First-principles data

Q: What does r2SCAN give for SnSi3 (Cm)?
A: The atomic volume is 23.5 Å^3/atom.

Q: What does LDA give for LiSrAs (P4/nmm)?
A: The atomic volume is 21.8 Å^3/atom.
In experiments on LiSrAs (Pnma), the volume is 23.13 Å³/atom (295 K, diffraction).

Q: What does HSE12s give for rhombohedral Bi (R-3m)?
A: The atomic volume is 36.0 Å^3/atom.
Measurements on Bi (R-3m) find a volume of 35.07 Å³/atom (78 K, diffraction).

Task: estimate the HSE06 result for In3Al2GaP6 (C2/m).
Answer: atomic volume 18.4 Å^3/atom